DFT results

With DFT (PBEsol), we obtain for a neutral Sb vacancy (VSb) in AlInPSb (Pmm2) (32-atom supercell, referenced to the pure elements) a formation energy E_f of 1.79 eV.
With DFT (r2SCAN), we obtain for substitutional B on the N site (BN) (site 1 of 2) in Hf4CN3 (Cmmm) (16.7% B doping) a cell length a of 6.482 angstrom, a length of lattice vector b of 9.162 angstrom, a unit-cell edge length c of 3.240 angstrom, an average of the 6 shortest interatomic distances from the doping site of 2.287 angstrom and an atomic volume change ΔΩ/Ω0 of 2.557 %.
With hybrid DFT (HSE06), we obtain for the delafossite CuYO2 (11-20) surface (R-3m) (7.0 Å thick) an ionization energy of 4.83 eV.
Calculations on Zr3Ti3V2C4N4 (P2/m) with DFT (PBE) yield a ΔEf of -1.17 eV atom⁻¹.
Calculations on a neutral Cr vacancy (VCr) in MnCrO4 (Cmmm) (24 atoms per supercell) with DFT (PBEsol) yield a mean density of states in a window of roughly ±0.4 eV centred on EF of 0.416 states/eV per atom, a DOS spin polarization near EF of -23.14 %, a total spin magnetic moment of the cell of 8.171 Bohr magnetons and a largest local magnetic moment (spin contribution) of 2.329 Bohr magnetons.
With DFT (PBEsol), we obtain for substitutional Mg on the In site (MgIn) in InSc2N3 (P-3m1) (site fraction 1/6) a cell length a of 3.210 angstrom, a unit-cell edge length c of 15.52 angstrom, an average of the 6 shortest interatomic distances from the doping site of 2.282 angstrom and an atomic volume change ΔΩ/Ω0 of -0.948 %.
With DFT (PBEsol), we obtain for the (11-20) surface of CdSnAs2 (R-3m) (6.0 Å film) a work function Φ of 4.21 eV.
With DFT (PBEsol), we obtain for substitutional O on the C site (OC) in Hf5C2N3 (C2/m) (site fraction 1/6) a mean density of states in a window of roughly ±0.4 eV centred on EF of 0.245 states/eV per atom.
Calculations on a free-standing 2D crystal of Ga2TeSe (P-3m1) (1 layer thick) with PET-MAD-S 1.6+D3(BJ) (machine-learned potential) yield a cleavage energy of 0.28 J/m².
With DFT (PBEsol), we obtain for the MnP-type iridium monosilicide (001) surface (12.6 Å thick) a mean nearest-neighbour (NN) spacing of 2.394 angstrom, a distance between the top and bottom atomic planes of the slab of 11.49 angstrom and a minimum nearest-neighbour distance of 2.371 angstrom.
With r2SCAN+D3(BJ), we obtain for the rock-salt caesium chloride (001) surface (Fm-3m) (3.5 Å thick) (remark: doubtful: it includes the strain energy of another functional's geometry) a surface energy σ of 0.15 J/m².
With DFT (PBEsol), we obtain for L10 PtFe (P4/mmm) a volume of 13.4 Å^3/atom. As measured, PtFe (P4/mmm) has a volume of 13.70 Å³/atom (diffraction).
Calculations on substitutional Ga on the Si site (GaSi) (next to 1 Ge and 3 Si) in GeSi2 (P-3m1) (biaxial ε∥ = -1.2% in (0001) ({111} in cubic indices), 1/36 substitution) with DFT (PBEsol) yield a cell length a of 3.854 angstrom, a unit-cell edge length c of 9.605 angstrom, an average of the 4 shortest interatomic distances from the doping site of 2.374 angstrom and an atomic volume change ΔΩ/Ω0 of 0.215 %.
Calculations on substitutional Ni on the Cu site (NiCu) in Al6CuAg (Pmmm) (site fraction 1/4) with DFT (PBE) yield an energy of substitution of -0.60 eV.
Calculations on Tl3AsSe2S (Cm) with DFT (PBE) (remark: doubtful: it includes the strain energy of another functional's geometry) yield a ΔEf of -0.30 eV atom⁻¹.
Calculations on substitutional Li on the Cd site (LiCd) in CdCs4AsP (R3m) (site fraction 1/4) with DFT (PBEsol) yield a theoretical widest band gap in the vicinity of the Fermi level of 0.606 eV and a theoretical electronic gap between occupied and empty levels of 0.000 eV.